{"compound": "NbFe6Ge6", "space_group": "P6/mmm", "method": "vdW-DF-cx", "total magnetic moment per atom [Bohr magnetons per atom]": 0.61}
{"compound": "titania (TiO2)", "space_group": "No. 62", "method": "GFN1-xTB (tight binding)", "remark": "doubtful: it relaxed to a cell whose proportions differ from the given one's by over 8%", "atomic volume [Å3/atom]": 14.8, "lab value": "TiO2 (P42/mnm): volume 10.41 Å³/atom (diffraction)"}
{"compound": "CoRu2", "space_group": "P-3m1", "method": "MACE-MPA-0 (machine-learned potential)", "atomic volume [Å3/atom]": 13.1}
{"compound": "tetragonal zirconium dioxide", "method": "r²SCAN", "ε∞ (isotropic average)": 5.074, "directionally averaged long-wavelength refractive index": 2.253, "Δn (ne − no)": -0.132, "lab value": "electronic permittivity 4.9 (tetragonal, orientation average); ZrO2 (baddeleyite, P21/c): size of the birefringence 0.07 (greatest minus least index); ZrO2 (tetragonal, P42/nmc): refractive index 2.05 (film, visible region, approximate)"}
{"compound": "CuPtSb", "space_group": "No. 216", "method": "GGA-PBE", "atomic volume [Å3/atom]": 19.4}
{"compound": "AlN", "space_group": "P63/mmc", "method": "GW (G0W0@PBE)", "calculated Eg^dir [eV]": 6.487, "lab value": "AlN (F-43m): smallest direct gap 5.93 eV (film, spectroscopic ellipsometry)"}
{"compound": "cadmium zirconate (CdZrO3)", "space_group": "No. 161", "method": "SevenNet-0+D3(BJ) (machine-learned potential)", "bulk modulus K [GPa]": 162}
{"compound": "ordered Sn0.5Si0.5O2", "space_group": "No. 20", "system": "-2% (001) biaxial strain", "method": "HSE06@PBE", "calculated Eg^dir [eV]": 4.830}
{"compound": "Li3SbTe4", "space_group": "P-43m", "method": "PBEsol0", "calculated Eg^dir [eV]": 2.172}
{"compound": "GeTi3O8", "space_group": "No. 115", "method": "GFN1-xTB (tight binding)", "remark": "doubtful: it relaxed to a cell whose proportions differ from the given one's by over 8%", "atomic volume [Å3/atom]": 10.2}
{"compound": "AgCuSn", "space_group": "P3m1", "method": "MACE-MPA-0 (machine-learned potential)", "bulk modulus K [GPa]": 64}
{"compound": "Mo2Ni6Ge3", "space_group": "No. 59", "method": "GGA-PBE", "atomic volume [Å3/atom]": 12.8}
{"compound": "rhombohedral double perovskite Ba2BiTaO6", "system": "+1% uniaxial strain parallel to [0001]", "method": "optB88-vdW", "remark": "doubtful", "mh* (harmonic average over directions) [m₀]": 0.437}
{"compound": "cubic perovskite GeTiO3", "method": "GW (G0W0@PBE)", "calculated Eg^dir [eV]": 3.341}
{"compound": "Ba3CaP2O", "space_group": "No. 123", "method": "MACE-MPA-0 (machine-learned potential)", "atomic volume [Å3/atom]": 34.7}
{"compound": "BaTiO2S", "space_group": "No. 6", "method": "GGA-PBE", "static dielectric constant ε0": 29.2}